DFT results

According to PBE, ScTlK2Br6 (Fm-3m, No. 225) has an electron effective mass of 1.16 electron masses.
At the PBE level, NbTa3N4O4 (Cm, No. 8) (-3% biaxial (100) strain at constant perpendicular cell length) (remark: doubtful) shows an electron effective mass of 0.78 electron masses.
According to PBE, ZrHfO4 (R-3m, No. 166) has an electron effective mass of 0.91 electron masses.
According to rev-vdW-DF2, Na4Br3Cl (Pm-3m, No. 221) (under an applied pressure of 0.5 GPa) has an electron effective mass of 0.33 electron masses.
According to PBE, GeSn3O8 (Cmmm) has an electron effective mass of 0.16 electron masses.
At the PBEsol level, Rb2Se3 (Cmc21, No. 36) (-0.75% strain applied along the [010] axis) shows an electron effective mass of 0.50 electron masses.
According to PBEsol, Zr2LaCsO6 (Amm2, No. 38) (remark: doubtful) has an electron effective mass of 0.74 electron masses.
According to revPBE, TiSrO3 (P4mm, No. 99) has an electron effective mass of 0.65 electron masses. When TiSrO3 (Pm-3m) is measured, the electron mass is 1.8 mₑ (roughly, a density-of-states mass, at light doping, below 9 K, from the electronic specific heat, on Nb-doped single crystals).
According to PBE, Mg2CdZn5Se8 (R3m) (-3% biaxial strain in the (0001) plane) has an electron effective mass of 0.11 electron masses.
At the rev-vdW-DF2 level, SbBN2 (P-3m1) (remark: doubtful) shows an electron effective mass of 0.58 electron masses.
According to r2SCAN+rVV10, AuNaC2N2 (R-3, No. 148) (under an applied pressure of 10 GPa) (remark: doubtful: the gap is so narrow that the bands may be inverted) has an electron effective mass of 0.03 electron masses.
According to PBEsol, HgCdMgSe3 (P3m1, No. 156) (remark: doubtful: the gap is so narrow that the bands may be inverted) has an electron effective mass of 0.03 electron masses.